{"compound": "Ca2O4Sn", "space_group": "No. 55", "system": "(100) face, 11.5-Å-thick slab", "method": "DFT (r2SCAN)", "electron affinity [eV]": 3.56}
{"compound": "In4S2Se3Te", "space_group": "No. 6", "method": "DFT (LDA)", "theoretical band gap [eV]": 0.00}
{"compound": "Ru3ScTi2", "space_group": "No. 123", "system": "(110) face, 8.7-Å-thick slab", "method": "hybrid DFT (HSE06)", "remark": "doubtful", "density of states within about 0.2 eV of the Fermi level [states/eV per atom]": 0.491}
{"compound": "CaLaPTe", "space_group": "No. 160", "method": "r2SCAN+SOC", "mean electron mass [m_e]": 0.39}
{"compound": "zinc-blende InN", "method": "hybrid DFT (HSE06)", "energy of formation [eV/atom]": 0.08, "experiment": "InN (P63mc): formation enthalpy = -4.2 kcal/mol (298 K)"}
{"compound": "O4ScVZn", "space_group": "No. 74", "system": "sulfur atom occupying an oxygen lattice site (next to 2 Sc, 1 V and 1 Zn), site fraction 1/16", "method": "BEEF-vdW", "remark": "doubtful: the cells may differ in a second way, such as a distortion that only some of them made, so their differences needn't come from the stated change", "density of states within about 0.4 eV of the Fermi level [states/eV per atom]": 0.319}
{"compound": "Ag2Al", "space_group": "No. 129", "system": "(100) face, 8.6-Å-thick slab", "method": "DFT-PBEsol", "surface energy [J/m2]": 1.13}
{"compound": "Mo3Nb", "space_group": "No. 225", "system": "(110) face, 4.5-Å-thick slab", "method": "DFT (r2SCAN)", "work function [eV]": 4.33}
{"compound": "AgCr2H4O10Sc", "space_group": "No. 2", "system": "neutral interstitial hydrogen, 36 atoms/cell", "method": "N12-SX", "remark": "doubtful", "theoretical widest gap near the Fermi level [eV]": 2.087}
{"compound": "PMCA Cu2S4SnZn", "system": "neutral tin vacancy, 32-atom host supercell, chemical potentials taken from the elemental phases", "method": "LAK", "remark": "doubtful: it includes the strain energy of another functional's geometry", "defect formation energy [eV]": 3.21}
{"compound": "CuHfMgNi", "space_group": "No. 216", "method": "SevenNet-0 (machine-learned potential)", "shear modulus (Hill average) [GPa]": 28.91, "Young's modulus (Hill average) [GPa]": 80.58, "elastic constant C11 [GPa]": 152.1, "elastic constant C12 [GPa]": 113.2, "elastic constant C44 [GPa]": 37.73, "Poisson's ratio (Hill average)": 0.394}
{"compound": "Ir2Ni", "system": "thin (001)-oriented layer, ~12 Å slab cut parallel to {110} of the cubic parent structure, with Cu occupying the outermost Ir sites", "method": "hybrid DFT (HSE06)", "theoretical band gap [eV]": 0.00}
{"compound": "Ge6Ta5V5", "space_group": "No. 38", "system": "tin atom occupying a germanium lattice site (site 2 of 4), site fraction 1/12", "method": "hybrid DFT (HSE06)", "density of states within about 0.4 eV of the Fermi level [states/eV per atom]": 0.416}
{"compound": "LaO4Sb", "space_group": "No. 15", "method": "TM", "remark": "doubtful: it includes the strain energy of another functional's geometry", "energy of formation [eV/atom]": -2.51}
{"compound": "ZrTiSnS6", "space_group": "P3m1", "system": "Sc substituting for Ti, 1 in 4", "method": "r2SCAN+rVV10", "remark": "doubtful", "theoretical widest gap near the Fermi level [eV]": 0.649}
{"compound": "Ga2In3Rh8Ti2Zn", "space_group": "No. 139", "method": "SG4", "remark": "doubtful: it includes the strain energy of another functional's geometry", "energy of formation [eV/atom]": -0.64}
{"compound": "AlNbO4", "space_group": "No. 216", "system": "fluorine atom occupying an oxygen lattice site, site fraction 1/16", "method": "DFT-PBEsol", "theoretical widest gap near the Fermi level [eV]": 4.552, "theoretical gap between filled and empty levels [eV]": 0.000}
{"compound": "La4Cu6ZnCdSn8", "space_group": "I-42m", "method": "MS2", "theoretical band gap [eV]": 0.00}
{"compound": "Y2Ni4CuAs3", "space_group": "P-4m2", "system": "neutral As vacancy (4-fold site), 30-atom cell, from the pure elements", "method": "MS1", "remark": "doubtful: it includes the strain energy of another functional's geometry", "defect formation energy [eV]": 3.74}
{"compound": "Rb2CoNi2S4", "space_group": "Fmmm", "system": "neutral S interstitial, 36-atom cell", "method": "HISS", "theoretical widest gap near the Fermi level [eV]": 2.856, "theoretical gap between filled and empty levels [eV]": 2.856, "net spin moment of the cell [μB]": 4, "largest spin moment on one atom [μB]": 1.064}
{"compound": "stishovite (O2Si)", "space_group": "No. 136", "method": "DFT-PBEsol", "theoretical smallest direct gap [eV]": 5.167, "experiment": "optical gap = 8.75 eV (single crystal, 290 K, optical absorption threshold)"}
{"compound": "As2IrSc6", "space_group": "No. 189", "system": "(10-10) face, 19.0-Å-thick slab", "method": "r2SCAN+D3(BJ)-ATM+SOC", "work function [eV]": 3.07}
{"compound": "Al5AsTeSe3", "space_group": "Imm2", "method": "PET-OMAD-S (machine-learned potential)", "volume [Å³/atom]": 20.2}
{"compound": "BW3", "space_group": "No. 63", "system": "(010) face, 4.6-Å-thick slab", "method": "DFT (r2SCAN)", "mean distance to the nearest neighbour [Å]": 2.308, "distance between the film's outermost nuclei [Å]": 3.234, "shortest distance between two atoms [Å]": 2.255}
{"compound": "D019 Co3Mo", "method": "HSE12s", "density of states within about 0.4 eV of the Fermi level [states/eV per atom]": 0.489, "spin polarisation near the Fermi level [%]": -7.23, "largest spin moment on one atom [μB]": 2.103}
{"compound": "CdHg2SeTe2", "space_group": "Imm2", "system": "(100) surface, 4.5 Å film", "method": "DFT (r2SCAN)", "mean distance to the nearest neighbour [Å]": 2.681, "distance between the film's outermost nuclei [Å]": 3.006, "shortest distance between two atoms [Å]": 2.577}
{"compound": "CuO4S", "system": "2D sheet", "method": "SOGGA", "electron affinity [eV]": 6.69}
{"compound": "Mo2Nb3W", "space_group": "No. 65", "system": "(100) face, 9.0-Å-thick slab", "method": "HSEsol", "remark": "doubtful: the cells may differ in a second way, such as a distortion that only some of them made, so their differences needn't come from the stated change", "work function [eV]": 4.63}
{"compound": "AcLaS4", "space_group": "No. 8", "method": "HISS+SOC", "theoretical smallest direct gap [eV]": 4.018}
{"compound": "As2BaGeO8", "space_group": "No. 12", "system": "neutral germanium on the arsenic site, 36 atoms/cell", "method": "DD-r2SCANH", "remark": "doubtful", "theoretical widest gap near the Fermi level [eV]": 4.490}
{"compound": "TaNb4Si3", "space_group": "I4/mcm", "system": "(100) surface, 10.0 Å film", "method": "BEEF-vdW", "remark": "doubtful: it includes the strain energy of another functional's geometry", "surface energy [J/m2]": 2.68}
{"compound": "CMn4", "space_group": "No. 221", "system": "neutral manganese vacancy (14-fold site), 40-site supercell, μ_C at the C-rich limit", "method": "hybrid DFT (HSE06)", "remark": "doubtful: it includes the strain energy of another functional's geometry", "defect formation energy [eV]": 1.24}